Relaxed structures from a DFT study of interstitial Mo in Sb2S3 (Pnma)

They can include metastable forms and reference structures, such as a clean host or a free molecule. Learned potentials proposed many of the starting structures, and made any amorphous part.

A periodic cell (MoS36Sb24, charge +3, atomic moments summing to 2.5 μB), relaxed in r2SCAN+rVV10 with forces of up to 0.16 eV/Å left:
61
Lattice="0 0 -11.2231 0 -11.4668 0 -11.522 0 0" pbc="T T T"
Sb -9.604 -6.964 -10.548
Sb -5.743 -6.993 -10.406
Sb -1.952 -6.973 -10.392
S -9.613 -1.412 -10.074
S -5.559 -1.279 -10.069
S -2.133 -1.279 -10.065
S -9.619 -9.293 -9.601
Mo -3.851 -10.931 -9.432
S -5.75 -9.317 -9.378
S -1.946 -9.313 -9.387
Sb -3.845 -2.703 -8.877
S -7.678 -6.352 -8.774
S -0.024 -6.344 -8.767
S -3.842 -6.252 -8.674
Sb -11.512 -2.427 -8.731
Sb -7.71 -2.433 -8.718
S -3.844 -0.626 -7.283
S -7.646 -0.41 -7.286
S -0.032 -0.41 -7.284
Sb -11.472 -8.311 -7.132
Sb -7.71 -8.316 -7.131
Sb -3.821 -8.243 -7.096
S -9.595 -3.307 -6.764
S -5.778 -3.402 -6.528
S -1.887 -3.398 -6.529
S -9.586 -7.105 -5.949
S -5.808 -7.136 -5.916
S -1.831 -7.134 -5.901
Sb -9.594 -1.089 -5.61
Sb -5.836 -1.169 -5.443
Sb -1.828 -1.167 -5.44
Sb -3.822 -4.502 -4.878
Sb -11.506 -4.544 -4.773
Sb -7.66 -4.546 -4.767
S -3.878 -9.887 -4.668
S -11.488 -9.976 -4.594
S -7.767 -9.982 -4.602
S -3.836 -2.287 -3.804
S -11.475 -2.243 -3.842
S -7.716 -2.249 -3.836
Sb -5.828 -8.775 -3.467
Sb -1.904 -8.778 -3.457
Sb -9.622 -8.859 -3.286
S -5.771 -5.19 -3.096
S -1.878 -5.181 -3.095
S -9.591 -5.164 -3.019
S -5.816 -10.996 -2.072
S -1.9 -10.999 -2.076
S -9.614 -10.958 -1.815
Sb -5.752 -3.196 -1.556
Sb -1.887 -3.193 -1.55
Sb -9.579 -3.187 -1.415
S -3.859 -7.979 -1.26
S -7.641 -8.074 -0.99
S -0.062 -8.079 -1.011
Sb -3.857 -10.325 -0.803
S -3.814 -4.283 -0.284
S -7.619 -4.261 -0.209
S -0.011 -4.259 -0.203
Sb -11.488 -10.337 -0.056
Sb -7.764 -10.348 -0.058

A periodic cell (MoS36Sb24, charge +5, atomic moments summing to 0.9 μB), relaxed in r2SCAN+rVV10 with forces of up to 0.16 eV/Å left:
61
Lattice="0 0 -11.2231 0 -11.4668 0 -11.522 0 0" pbc="T T T"
Sb -9.634 -7.007 -10.562
Sb -5.761 -7.025 -10.397
Sb -1.995 -7.002 -10.384
S -9.588 -1.488 -10.051
S -5.508 -1.246 -10.062
S -2.196 -1.225 -10.047
S -9.634 -9.318 -9.579
S -5.699 -9.402 -9.41
S -2.03 -9.399 -9.442
Sb -3.833 -2.963 -9.375
Mo -3.853 -10.988 -9.207
S -7.671 -6.374 -8.787
S -0.07 -6.37 -8.783
S -3.859 -6.254 -8.675
Sb -11.461 -2.487 -8.656
Sb -7.688 -2.468 -8.673
S -7.62 -0.395 -7.307
S -0.029 -0.397 -7.308
S -3.85 -0.289 -7.172
Sb -11.52 -8.303 -7.11
Sb -7.692 -8.302 -7.108
Sb -3.838 -8.186 -6.96
S -9.591 -3.272 -6.819
S -5.728 -3.333 -6.529
S -1.905 -3.322 -6.544
S -9.613 -7.126 -5.969
S -5.832 -7.078 -5.861
S -1.835 -7.084 -5.846
Sb -9.571 -0.977 -5.721
Sb -1.749 -1.161 -5.353
Sb -5.869 -1.172 -5.335
Sb -3.796 -4.455 -4.96
Sb -11.506 -4.556 -4.773
Sb -7.603 -4.561 -4.772
S -11.509 -9.978 -4.59
S -7.774 -9.976 -4.602
S -3.887 -9.834 -4.637
S -3.82 -2.257 -3.807
S -11.454 -2.224 -3.834
S -7.703 -2.236 -3.831
Sb -5.842 -8.779 -3.39
Sb -1.916 -8.779 -3.386
Sb -9.64 -8.876 -3.291
S -5.739 -5.175 -3.11
S -1.873 -5.162 -3.109
S -9.578 -5.111 -3.062
S -5.838 -11.035 -2.064
S -1.906 -11.028 -2.062
S -9.626 -10.978 -1.819
Sb -5.824 -3.15 -1.654
Sb -1.781 -3.144 -1.653
Sb -9.558 -3.177 -1.353
S -3.876 -8.029 -1.26
S -7.653 -8.114 -0.973
S -0.079 -8.121 -0.993
Sb -3.877 -10.377 -0.759
S -3.798 -4.277 -0.367
S -7.585 -4.276 -0.236
S -0.007 -4.264 -0.234
Sb -11.492 -10.388 -0.061
Sb -7.789 -10.394 -0.054

A periodic cell (MoS36Sb24, charge +6), relaxed in r2SCAN+rVV10 with forces of up to 0.17 eV/Å left:
61
Lattice="0 0 -11.2231 0 -11.4668 0 -11.522 0 0" pbc="T T T"
Sb -11.487 -10.194 -11.098
Sb -9.427 -6.926 -10.745
Sb -2.05 -6.913 -10.742
Sb -5.736 -6.722 -10.384
S -9.562 -1.376 -10.194
S -2.021 -1.371 -10.197
S -5.782 -1.407 -10.101
S -9.555 -9.08 -9.555
S -1.897 -9.072 -9.542
S -5.737 -8.995 -9.237
Sb -0.022 -2.527 -9.149
Sb -7.683 -2.613 -8.971
S -11.508 -6.01 -8.901
Sb -3.871 -2.589 -8.945
S -7.699 -6.105 -8.796
S -3.781 -6.108 -8.799
Sb -7.646 -8.159 -7.377
Sb -3.883 -8.195 -7.445
S -7.818 -0.673 -7.303
S -0.126 -0.663 -7.335
S -3.912 -0.615 -7.297
Mo -0.082 -5.155 -6.893
Sb -11.483 -8.667 -6.71
S -9.723 -3.703 -6.592
S -1.809 -3.688 -6.602
S -5.794 -3.582 -6.475
S -9.854 -6.924 -6.06
S -5.732 -7.205 -6.018
S -1.602 -6.938 -6.027
Sb -9.81 -1.283 -5.67
Sb -5.968 -1.253 -5.552
Sb -2.16 -1.02 -5.541
Sb -7.592 -4.669 -4.766
Sb -3.9 -4.603 -4.775
S -3.68 -10.03 -4.667
S -7.714 -9.976 -4.627
S -11.483 -9.99 -4.498
Sb -0.018 -4.637 -4.114
S -7.782 -2.389 -3.864
S -3.818 -2.321 -3.872
S -0.036 -2.284 -3.617
Sb -5.722 -8.989 -3.477
Sb -9.466 -8.876 -3.174
Sb -1.965 -8.89 -3.17
S -5.716 -5.218 -3.036
S -9.572 -5.253 -2.799
S -1.993 -5.249 -2.807
S -5.72 -10.917 -1.809
S -9.557 -10.921 -1.739
S -1.906 -10.913 -1.725
Sb -5.764 -3.091 -1.542
Sb -9.561 -3.009 -1.482
Sb -1.987 -3.016 -1.45
S -11.497 -8.007 -1.057
S -7.593 -7.992 -1.07
S -3.86 -7.979 -1.041
S -7.612 -4.246 -0.295
S -3.896 -4.23 -0.247
S -11.52 -4.112 -0.232
Sb -7.678 -10.302 -0.094
Sb -3.783 -10.286 -0.054

A periodic cell (MoS36Sb24, charge +4, atomic moments summing to 1.7 μB), relaxed in r2SCAN+rVV10 with forces of up to 0.12 eV/Å left:
61
Lattice="0 0 -11.2231 0 -11.4668 0 -11.522 0 0" pbc="T T T"
Sb -7.684 -10.237 -11.173
Sb -9.733 -6.944 -10.679
Sb -5.678 -6.919 -10.724
Sb -1.946 -6.796 -10.463
S -9.653 -1.43 -10.196
S -5.708 -1.438 -10.16
S -1.886 -1.4 -10.136
S -9.632 -9.147 -9.553
S -5.741 -9.133 -9.595
S -1.977 -9.018 -9.273
Sb -7.673 -2.577 -9.054
Sb -0.014 -2.601 -8.961
Sb -3.773 -2.611 -8.947
S -7.641 -6.318 -8.826
S -11.503 -6.138 -8.825
S -3.893 -6.107 -8.824
Sb -11.518 -8.172 -7.382
Sb -3.774 -8.153 -7.428
S -7.679 -0.601 -7.421
S -11.47 -0.652 -7.316
S -3.815 -0.644 -7.33
Sb -7.673 -8.429 -7.101
Mo -7.69 -5.124 -6.815
S -5.748 -3.597 -6.712
S -9.544 -3.626 -6.555
S -1.879 -3.582 -6.487
S -9.413 -6.96 -6.084
S -1.905 -7.159 -6.037
S -6.058 -6.893 -5.991
Sb -5.761 -1.263 -5.699
Sb -9.549 -1.214 -5.668
Sb -1.904 -1.256 -5.549
Sb -3.734 -4.635 -4.813
Sb -0.03 -4.636 -4.76
S -11.499 -9.978 -4.699
S -3.908 -9.985 -4.678
S -7.714 -9.999 -4.628
Sb -7.641 -4.594 -4.128
S -3.87 -2.36 -3.886
S -11.455 -2.356 -3.848
S -7.642 -2.248 -3.649
Sb -1.948 -8.918 -3.496
Sb -9.648 -8.931 -3.326
Sb -5.753 -8.944 -3.299
S -1.909 -5.226 -3.032
S -9.58 -5.267 -2.822
S -5.698 -5.257 -2.83
S -1.913 -10.918 -1.886
S -5.748 -10.953 -1.786
S -9.634 -10.941 -1.806
Sb -1.889 -3.116 -1.586
Sb -9.603 -3.048 -1.431
Sb -5.678 -3.048 -1.431
S -7.697 -8.039 -1.076
S -3.804 -8.009 -1.072
S -0.055 -7.989 -1.028
S -3.748 -4.251 -0.279
S -0.008 -4.258 -0.298
Sb -11.519 -10.322 -0.163
S -7.629 -4.169 -0.211
Sb -3.854 -10.303 -0.131

A periodic cell (MoS36Sb24, charge -1, atomic moments summing to 0.8 μB), relaxed in r2SCAN+rVV10:
61
Lattice="0 0 -11.2231 0 -11.4668 0 -11.522 0 0" pbc="T T T"
Sb -0.029 -10.153 -11.196
Sb -9.503 -6.802 -10.311
Sb -2.069 -6.823 -10.286
Sb -5.779 -6.509 -10.318
S -5.797 -1.546 -10.276
S -9.635 -1.412 -10.241
S -1.976 -1.427 -10.242
S -9.69 -9.112 -9.529
S -1.872 -9.108 -9.46
S -5.797 -9.758 -9.224
Sb -7.749 -2.635 -9.059
Sb -3.852 -2.657 -9.045
Sb -0.037 -2.533 -8.979
S -11.519 -6.173 -8.613
S -7.602 -6.202 -8.559
S -4.008 -6.174 -8.537
Mo -5.789 -7.937 -7.945
S -7.672 -0.641 -7.467
S -3.897 -0.648 -7.482
S -0.029 -0.474 -7.497
Sb -11.516 -8.189 -7.07
Sb -8.156 -9.111 -6.827
Sb -3.393 -9.129 -6.84
S -9.63 -3.414 -6.711
S -1.931 -3.411 -6.719
S -5.774 -3.487 -6.637
S -2.004 -7.189 -5.951
S -9.52 -7.17 -5.913
Sb -9.619 -1.143 -5.752
Sb -1.955 -1.121 -5.779
S -5.79 -6.973 -5.663
Sb -5.784 -1.219 -5.632
Sb -7.67 -4.596 -4.94
Sb -3.895 -4.581 -4.943
Sb -0.022 -4.545 -4.934
S -7.636 -9.898 -4.471
S -3.988 -9.899 -4.512
S -0.057 -9.864 -4.431
S -7.717 -2.252 -3.957
S -3.849 -2.253 -3.96
S -0.019 -2.259 -4.007
Sb -5.798 -8.373 -3.546
Sb -9.704 -8.733 -3.161
S -9.642 -5.151 -3.155
S -1.892 -5.149 -3.159
Sb -1.932 -8.753 -3.125
S -5.781 -5.087 -3.149
S -2.014 -10.86 -1.794
S -9.597 -10.84 -1.803
S -5.785 -10.762 -1.794
Sb -9.64 -3.115 -1.679
Sb -1.877 -3.123 -1.656
Sb -5.753 -3.025 -1.645
S -0.058 -7.939 -1.103
S -7.676 -7.885 -0.874
S -3.894 -7.897 -0.826
S -3.807 -4.219 -0.457
S -11.514 -4.242 -0.368
S -7.701 -4.192 -0.445
Sb -7.66 -10.221 -0.117
Sb -3.954 -10.247 -0.099

A periodic cell (MoS36Sb24, charge -1, atomic moments summing to 2.2 μB), relaxed in r2SCAN+rVV10:
61
Lattice="0 0 -11.2231 0 -11.4668 0 -11.522 0 0" pbc="T T T"
Sb -3.976 -10.238 -11.16
Sb -5.827 -6.485 -10.39
Sb -9.557 -6.795 -10.341
S -5.779 -1.514 -10.289
Sb -2.11 -6.844 -10.246
S -9.627 -1.401 -10.236
S -1.939 -1.413 -10.233
S -9.657 -9.115 -9.581
S -1.96 -9.118 -9.364
S -5.864 -9.704 -9.331
Sb -7.721 -2.601 -9.048
Sb -3.835 -2.594 -9.03
Sb -0.02 -2.533 -8.969
S -11.494 -6.183 -8.629
S -7.658 -6.13 -8.6
S -4.062 -6.122 -8.579
Mo -5.922 -7.803 -7.943
S -7.648 -0.619 -7.451
S -0.002 -0.492 -7.461
S -3.86 -0.593 -7.437
Sb -11.47 -8.221 -7.087
Sb -3.527 -8.935 -6.866
Sb -8.226 -9.093 -6.841
S -9.594 -3.409 -6.703
S -1.917 -3.425 -6.729
S -5.749 -3.483 -6.647
S -1.986 -7.173 -6.004
S -9.546 -7.123 -5.91
Sb -9.598 -1.133 -5.752
S -5.701 -7 -5.662
Sb -1.925 -1.184 -5.707
Sb -5.745 -1.229 -5.609
Sb -3.905 -4.622 -4.96
Sb -7.663 -4.584 -4.929
Sb -0.002 -4.532 -4.924
S -3.941 -9.974 -4.546
S -7.666 -9.916 -4.462
S -0.07 -9.827 -4.522
S -3.833 -2.271 -3.95
S -0.005 -2.254 -3.995
S -7.683 -2.267 -3.928
Sb -5.764 -8.615 -3.345
Sb -9.716 -8.739 -3.172
S -1.874 -5.17 -3.166
S -9.626 -5.131 -3.156
Sb -1.919 -8.792 -3.124
S -5.76 -5.12 -3.146
S -9.687 -10.865 -1.85
S -1.979 -10.891 -1.816
S -5.754 -10.776 -1.789
Sb -9.637 -3.083 -1.667
Sb -5.735 -3.055 -1.666
Sb -1.861 -3.144 -1.66
S -0.092 -7.961 -1.119
S -7.682 -7.927 -0.951
S -3.896 -7.924 -0.797
S -7.705 -4.173 -0.451
S -11.494 -4.249 -0.365
S -3.774 -4.22 -0.432
Sb -0.019 -10.239 -0.136
Sb -7.663 -10.209 -0.005

A periodic cell (MoS36Sb24, charge -2), relaxed in r2SCAN+rVV10 with forces of up to 0.15 eV/Å left:
61
Lattice="0 0 -11.2231 0 -11.4668 0 -11.522 0 0" pbc="T T T"
Sb -6.88 -10.003 -11.195
Sb -5.928 -6.755 -11.004
Sb -9.672 -6.936 -10.472
Sb -1.923 -6.909 -10.454
Mo -4.395 -8.886 -10.395
S -5.873 -1.531 -10.092
S -1.96 -1.503 -10.08
S -9.683 -1.396 -10.127
S -2.099 -9.273 -9.684
S -9.602 -9.195 -9.557
S -3.969 -6.649 -8.942
S -7.594 -6.342 -8.903
Sb -7.819 -2.593 -8.86
S -0.049 -6.229 -8.783
Sb -3.883 -2.641 -8.828
Sb -0.005 -2.576 -8.843
S -5.663 -9.682 -8.541
Sb -7.492 -8.298 -7.327
S -7.791 -0.591 -7.333
S -3.853 -0.623 -7.333
S -0.031 -0.551 -7.34
Sb -3.743 -8.383 -6.981
Sb -0.038 -8.185 -6.976
S -5.825 -3.453 -6.576
S -1.945 -3.457 -6.565
S -9.648 -3.459 -6.492
S -5.662 -7.129 -5.954
S -9.753 -7.002 -5.893
S -1.913 -6.946 -5.849
Sb -5.821 -1.177 -5.616
Sb -1.924 -1.188 -5.569
Sb -9.66 -1.141 -5.548
Sb -11.513 -4.597 -4.795
Sb -7.732 -4.559 -4.772
S -7.784 -10.021 -4.743
S -0.062 -9.962 -4.719
Sb -3.843 -4.542 -4.74
S -3.874 -9.966 -4.643
S -7.711 -2.28 -3.825
S -3.881 -2.25 -3.834
S -0.069 -2.275 -3.832
Sb -9.655 -8.987 -3.434
Sb -5.785 -8.861 -3.358
Sb -2.043 -8.87 -3.186
S -9.633 -5.141 -3.016
S -5.797 -5.132 -3.03
S -1.961 -5.141 -3
S -5.845 -11.109 -2.139
S -1.916 -11.009 -1.962
S -9.586 -10.982 -1.904
Sb -9.663 -3.044 -1.553
Sb -5.771 -3.083 -1.492
Sb -1.944 -3.1 -1.489
S -3.981 -7.92 -1.422
S -7.721 -7.95 -1.261
S -0.021 -8.072 -1.076
Sb -3.938 -11.27 -0.417
S -7.766 -4.16 -0.309
S -3.848 -4.234 -0.262
S -0.004 -4.22 -0.277
Sb -11.246 -10.346 -0.144

A periodic cell (MoS36Sb24, charge -2, atomic moments summing to 1.7 μB), relaxed in r2SCAN+rVV10:
61
Lattice="0 0 -11.2231 0 -11.4668 0 -11.522 0 0" pbc="T T T"
Sb -6.925 -10.005 -11.175
Sb -5.983 -6.744 -10.995
Sb -1.906 -6.985 -10.49
Sb -9.694 -6.918 -10.468
Mo -4.468 -8.895 -10.36
S -5.857 -1.533 -10.096
S -1.956 -1.501 -10.088
S -9.687 -1.394 -10.125
S -2.055 -9.275 -9.626
S -9.602 -9.189 -9.57
S -3.987 -6.639 -8.99
S -7.62 -6.35 -8.908
Sb -7.814 -2.586 -8.862
Sb -0.006 -2.583 -8.856
S -0.048 -6.224 -8.787
Sb -3.877 -2.65 -8.835
S -5.63 -9.707 -8.399
Sb -7.559 -8.307 -7.278
S -7.788 -0.584 -7.338
S -3.826 -0.639 -7.334
S -0.035 -0.56 -7.339
Sb -3.778 -8.408 -7.033
Sb -0.025 -8.176 -6.994
S -5.817 -3.448 -6.582
S -9.638 -3.453 -6.506
S -1.935 -3.465 -6.546
S -5.699 -7.115 -5.988
S -9.673 -7.018 -5.929
S -1.843 -6.926 -5.846
Sb -5.82 -1.169 -5.625
Sb -1.92 -1.186 -5.56
Sb -9.669 -1.147 -5.555
Sb -7.726 -4.556 -4.774
Sb -0.007 -4.602 -4.802
S -7.747 -10.013 -4.704
S -0.072 -9.961 -4.708
Sb -3.832 -4.546 -4.749
S -3.885 -9.928 -4.632
S -7.702 -2.275 -3.828
S -3.882 -2.256 -3.835
S -0.057 -2.275 -3.838
Sb -9.663 -9.006 -3.404
Sb -5.801 -8.824 -3.354
Sb -2.03 -8.817 -3.198
S -9.622 -5.149 -3.017
S -5.792 -5.139 -3.027
S -1.946 -5.126 -3.011
S -5.868 -11.086 -2.128
S -1.922 -10.998 -1.975
S -9.605 -10.991 -1.89
Sb -9.662 -3.053 -1.566
Sb -5.765 -3.088 -1.505
Sb -1.943 -3.082 -1.487
S -3.925 -7.936 -1.396
S -7.748 -7.963 -1.254
S -0.001 -8.077 -1.111
Sb -3.934 -11.296 -0.48
S -7.765 -4.153 -0.308
S -3.838 -4.231 -0.275
S -0.005 -4.217 -0.282
Sb -11.281 -10.338 -0.126

A periodic cell (MoS36Sb24, charge -3, atomic moments summing to 0.8 μB), relaxed in r2SCAN+rVV10 with forces of up to 0.11 eV/Å left:
61
Lattice="0 0 -11.2231 0 -11.4668 0 -11.522 0 0" pbc="T T T"
Sb -0.095 -10.43 -11.198
Sb -3.837 -10.208 -11.139
Sb -9.599 -7.11 -10.658
S -6.091 -1.279 -10.462
Sb -5.911 -6.792 -10.444
S -1.698 -1.446 -10.351
Sb -1.93 -6.738 -10.184
S -9.585 -1.506 -10.134
S -1.829 -9.304 -9.601
S -5.642 -9.069 -9.452
S -9.782 -9.195 -9.41
Sb -3.602 -3.367 -9.243
Sb -0.017 -2.704 -9.124
Sb -7.59 -2.568 -9.048
S -7.836 -6.373 -8.825
S -0.174 -6.173 -8.468
S -4.866 -5.383 -8.497
Mo -2.59 -5.641 -7.842
S -0.016 -0.669 -7.407
S -7.632 -0.6 -7.365
Sb -3.649 -8.064 -7.285
S -3.81 -0.646 -7.311
Sb -11.394 -8.371 -7.052
Sb -7.61 -8.395 -7.099
S -9.556 -3.543 -6.538
S -1.787 -3.654 -6.407
S -5.758 -3.417 -6.378
S -9.496 -7.203 -5.935
S -5.804 -7.21 -5.902
S -1.815 -7.083 -5.872
Sb -1.97 -1.145 -5.761
Sb -9.575 -1.25 -5.692
Sb -5.648 -1.098 -5.567
Sb -7.581 -4.569 -4.799
S -7.646 -10.066 -4.673
Sb -11.463 -4.655 -4.726
Sb -3.844 -4.563 -4.72
S -0.061 -9.984 -4.565
S -3.884 -10.04 -4.435
S -3.807 -2.276 -3.774
S -11.412 -2.405 -3.717
S -7.705 -2.337 -3.727
Sb -5.806 -8.907 -3.374
Sb -9.649 -9.055 -3.19
Sb -2.002 -8.918 -3.089
S -9.514 -5.326 -2.956
S -5.732 -5.204 -2.984
S -1.879 -5.242 -2.995
S -9.461 -11.161 -1.861
S -1.942 -11.018 -1.757
S -5.849 -10.907 -1.776
Sb -9.544 -3.224 -1.655
Sb -5.8 -3.068 -1.555
Sb -1.779 -3.118 -1.582
S -11.443 -8.251 -1.223
S -3.836 -8.068 -1.105
S -7.803 -8.022 -0.985
S -3.78 -4.31 -0.393
S -11.483 -4.322 -0.285
S -7.587 -4.303 -0.251
Sb -7.644 -10.5 -0.07

A periodic cell (MoS36Sb24), relaxed in r2SCAN+rVV10 with forces of up to 0.17 eV/Å left:
61
Lattice="0 0 -11.2231 0 -11.4668 0 -11.522 0 0" pbc="T T T"
Sb -0.002 -10.126 -11.116
Sb -9.514 -6.806 -10.37
Sb -2.045 -6.847 -10.364
Sb -5.777 -6.533 -10.31
S -5.809 -1.532 -10.267
S -9.639 -1.402 -10.242
S -1.988 -1.414 -10.237
S -9.667 -9.121 -9.561
S -1.872 -9.121 -9.48
Sb -7.756 -2.621 -9.054
S -5.796 -9.853 -8.984
Sb -3.862 -2.642 -9.043
Sb -0.047 -2.512 -8.971
S -11.509 -6.178 -8.657
S -7.594 -6.239 -8.561
S -4.031 -6.196 -8.533
Mo -5.777 -7.992 -7.945
S -3.893 -0.645 -7.456
S -0.031 -0.468 -7.477
S -7.694 -0.637 -7.446
Sb -11.507 -8.161 -7.102
Sb -3.346 -9.12 -6.863
Sb -8.195 -9.084 -6.824
S -9.644 -3.418 -6.687
S -1.926 -3.413 -6.702
S -5.783 -3.474 -6.627
S -1.979 -7.178 -5.945
S -9.538 -7.145 -5.893
S -5.771 -6.974 -5.682
Sb -9.63 -1.149 -5.732
Sb -1.951 -1.135 -5.749
Sb -5.79 -1.217 -5.616
Sb -7.686 -4.573 -4.932
Sb -3.898 -4.567 -4.933
Sb -0.029 -4.541 -4.918
S -7.641 -9.865 -4.49
S -3.967 -9.885 -4.539
S -0.039 -9.901 -4.389
S -0.027 -2.261 -3.972
S -7.722 -2.249 -3.938
S -3.854 -2.248 -3.943
Sb -5.785 -8.333 -3.579
Sb -9.689 -8.702 -3.18
Sb -1.942 -8.743 -3.193
S -9.644 -5.158 -3.143
S -1.911 -5.159 -3.146
S -5.786 -5.093 -3.145
S -5.779 -10.769 -1.881
S -2.045 -10.858 -1.813
S -9.557 -10.841 -1.806
Sb -9.64 -3.132 -1.66
Sb -1.894 -3.142 -1.648
Sb -5.762 -3.042 -1.631
S -0.056 -7.911 -1.046
S -7.677 -7.868 -0.931
S -3.881 -7.89 -0.871
S -7.7 -4.205 -0.416
S -3.826 -4.224 -0.424
S 0.001 -4.243 -0.351
Sb -3.911 -10.262 -0.223
Sb -7.676 -10.218 -0.233

A periodic cell (MoS36Sb24, atomic moments summing to 1.4 μB), relaxed in r2SCAN+rVV10 with forces of up to 0.13 eV/Å left:
61
Lattice="0 0 -11.2231 0 -11.4668 0 -11.522 0 0" pbc="T T T"
Sb -5.834 -6.49 -10.393
Sb -2.129 -6.874 -10.264
Sb -9.615 -6.804 -10.35
S -5.78 -1.498 -10.284
S -9.621 -1.388 -10.238
S -1.941 -1.408 -10.232
S -9.669 -9.13 -9.59
S -1.943 -9.15 -9.385
S -5.855 -9.718 -9.246
Sb -7.713 -2.582 -9.044
Sb -3.841 -2.582 -9.023
Sb -0.016 -2.521 -8.973
S -11.506 -6.191 -8.631
S -7.65 -6.188 -8.607
S -4.101 -6.18 -8.565
Mo -5.942 -7.88 -7.974
S -11.518 -0.488 -7.451
S -7.653 -0.607 -7.439
S -3.86 -0.579 -7.432
Sb -11.487 -8.223 -7.105
Sb -3.528 -8.977 -6.872
Sb -8.231 -9.093 -6.819
S -9.596 -3.418 -6.684
S -1.911 -3.419 -6.718
S -5.745 -3.472 -6.643
S -1.994 -7.196 -6.002
S -9.559 -7.13 -5.907
S -5.656 -7.048 -5.704
Sb -1.915 -1.178 -5.699
Sb -9.602 -1.141 -5.736
Sb -5.75 -1.22 -5.617
Sb -7.676 -4.555 -4.922
Sb -3.874 -4.578 -4.937
Sb 0 -4.532 -4.919
S -3.935 -9.972 -4.547
S -7.665 -9.886 -4.465
S -0.052 -9.854 -4.454
S -0.007 -2.253 -3.983
S -7.681 -2.266 -3.916
S -3.827 -2.259 -3.935
Sb -5.743 -8.521 -3.456
Sb -9.706 -8.685 -3.176
S -1.877 -5.176 -3.155
S -9.622 -5.13 -3.154
Sb -1.918 -8.771 -3.126
S -5.753 -5.128 -3.148
S -2.001 -10.877 -1.801
S -9.628 -10.825 -1.819
S -5.772 -10.774 -1.846
Sb -1.865 -3.158 -1.641
Sb -9.634 -3.091 -1.65
Sb -5.732 -3.076 -1.648
S -0.093 -7.946 -1.085
S -7.69 -7.883 -0.99
S -3.897 -7.93 -0.812
S -7.702 -4.18 -0.43
S -3.776 -4.234 -0.405
S -11.489 -4.257 -0.348
Sb -7.682 -10.186 -0.155
Sb -3.956 -10.283 -0.076
Sb -0.014 -10.198 -0.018

A periodic cell (MoS36Sb24, charge -1, atomic moments summing to 0.8 μB), relaxed in r2SCAN+rVV10 with forces of up to 0.13 eV/Å left:
61
Lattice="0 0 -11.2231 0 -11.4668 0 -11.522 0 0" pbc="T T T"
Sb -5.93 -6.769 -11.011
Sb -9.653 -6.915 -10.465
Sb -1.876 -6.915 -10.481
Mo -4.427 -8.95 -10.335
S -5.865 -1.531 -10.106
S -1.969 -1.482 -10.086
S -9.684 -1.393 -10.122
S -2.072 -9.26 -9.699
S -9.594 -9.191 -9.569
S -3.96 -6.679 -8.987
S -7.628 -6.328 -8.894
Sb -7.813 -2.58 -8.852
S -0.041 -6.236 -8.78
Sb -3.887 -2.631 -8.837
Sb -0.013 -2.559 -8.848
S -5.597 -9.722 -8.513
Sb -7.615 -8.27 -7.265
S -7.782 -0.576 -7.33
S -3.847 -0.626 -7.317
S -0.042 -0.541 -7.327
Sb -3.75 -8.4 -6.976
Sb -0.028 -8.208 -7.029
S -5.824 -3.452 -6.569
S -1.942 -3.457 -6.542
S -9.648 -3.445 -6.508
S -9.638 -7.054 -5.981
S -5.702 -7.119 -5.993
S -1.846 -6.95 -5.863
Sb -5.825 -1.18 -5.605
Sb -1.934 -1.184 -5.553
Sb -9.664 -1.15 -5.559
Sb -7.731 -4.552 -4.767
Sb -0.026 -4.574 -4.786
Sb -3.853 -4.539 -4.751
S -7.765 -9.965 -4.723
S -0.095 -9.923 -4.682
S -3.879 -9.924 -4.627
S -7.715 -2.278 -3.817
S -3.889 -2.258 -3.826
S -0.059 -2.273 -3.828
Sb -9.663 -8.973 -3.363
Sb -5.817 -8.814 -3.388
Sb -2.002 -8.834 -3.197
S -9.634 -5.159 -3.018
S -5.797 -5.141 -3.03
S -1.955 -5.137 -3.01
S -5.869 -11.082 -2.159
S -1.91 -11.009 -1.981
S -9.59 -10.987 -1.906
Sb -9.657 -3.078 -1.552
Sb -5.773 -3.092 -1.497
Sb -1.945 -3.101 -1.48
S -7.726 -7.965 -1.252
S -3.983 -7.926 -1.326
S -0.008 -8.087 -1.1
Sb -3.931 -11.324 -0.506
S -7.759 -4.171 -0.295
S -3.845 -4.228 -0.26
S -0.009 -4.226 -0.265
Sb -11.257 -10.353 -0.127
Sb -6.929 -10.04 -0.001

A periodic cell (MoS36Sb24, charge -1, atomic moments summing to 2.3 μB), relaxed in r2SCAN+rVV10 with forces of up to 0.11 eV/Å left:
61
Lattice="0 0 -11.2231 0 -11.4668 0 -11.522 0 0" pbc="T T T"
Sb -6.917 -9.962 -11.117
Sb -6.017 -6.658 -10.873
Sb -1.903 -6.951 -10.46
Sb -9.705 -6.9 -10.462
Mo -4.449 -8.783 -10.296
S -5.808 -1.488 -10.167
S -2.022 -1.461 -10.166
S -9.699 -1.42 -10.128
S -9.58 -9.181 -9.556
S -2.062 -9.221 -9.537
S -3.991 -6.577 -8.927
S -7.652 -6.343 -8.855
Sb -7.795 -2.553 -8.854
Sb -3.899 -2.632 -8.914
Sb -0.042 -2.55 -8.863
S -0.023 -6.217 -8.745
S -5.596 -9.695 -8.373
S -3.83 -0.655 -7.353
S -7.764 -0.549 -7.373
S -0.087 -0.527 -7.37
Sb -7.603 -8.323 -7.197
Sb -3.817 -8.409 -7.011
Sb -11.518 -8.193 -6.997
S -9.656 -3.43 -6.65
S -5.826 -3.454 -6.608
S -1.952 -3.485 -6.561
S -5.746 -7.133 -5.931
S -9.619 -7.047 -5.917
S -1.76 -6.981 -5.768
Sb -5.818 -1.174 -5.656
Sb -9.696 -1.163 -5.613
Sb -1.951 -1.199 -5.581
Sb -7.759 -4.566 -4.801
Sb -3.863 -4.559 -4.82
Sb -0.058 -4.619 -4.844
S -7.74 -10.029 -4.66
S -0.025 -10.009 -4.671
S -3.883 -9.965 -4.631
S -7.746 -2.278 -3.875
S -3.9 -2.287 -3.863
S -0.041 -2.278 -3.897
Sb -9.643 -9.003 -3.346
Sb -5.786 -8.846 -3.341
Sb -1.976 -8.89 -3.24
S -5.826 -5.184 -3.08
S -1.946 -5.161 -3.072
S -9.64 -5.164 -3.047
S -5.833 -11.09 -2.059
S -1.91 -11.065 -1.969
S -9.553 -10.975 -1.818
Sb -9.681 -3.076 -1.603
Sb -5.804 -3.139 -1.578
Sb -1.942 -3.13 -1.544
S -3.875 -8.002 -1.358
S -7.706 -7.935 -1.205
S -0.015 -8.085 -1.064
Sb -3.87 -11.125 -0.445
S -3.852 -4.263 -0.342
S -7.779 -4.155 -0.334
S -0.025 -4.239 -0.304
Sb -11.214 -10.33 -0.055
